Simulation summary

r2SCAN+rVV10 run on triclinic C18H10F2N2O4 (#2), at 1 GPa finished: density of states within about 0.4 eV of the Fermi level = 0.079 states/eV per atom
LAK run on monoclinic Si2CGe (#8) finished: density of states within about 0.4 eV of the Fermi level = 0.056 states/eV per atom
r2SCAN-L run on orthorhombic Au2U (#65), +2% biaxial strain in the (001) plane (remark: doubtful: the cells may be in different spin or electronic states, so their differences needn't come from the stated change) finished: density of states within about 0.4 eV of the Fermi level = 1.255 states/eV per atom, largest spin moment on one atom = 2.880 μB [lab value: unstrained Au2U (P6/mmm): ordered moment = 1 μB (for U, 2 K, magnetometry and neutron diffraction)]
SOGGA11 run on MnPt7 (I4/mmm), +0.75% uniaxial strain along [001] finished: density of states within about 0.4 eV of the Fermi level = 1.121 states/eV per atom, largest spin moment on one atom = 3.839 μB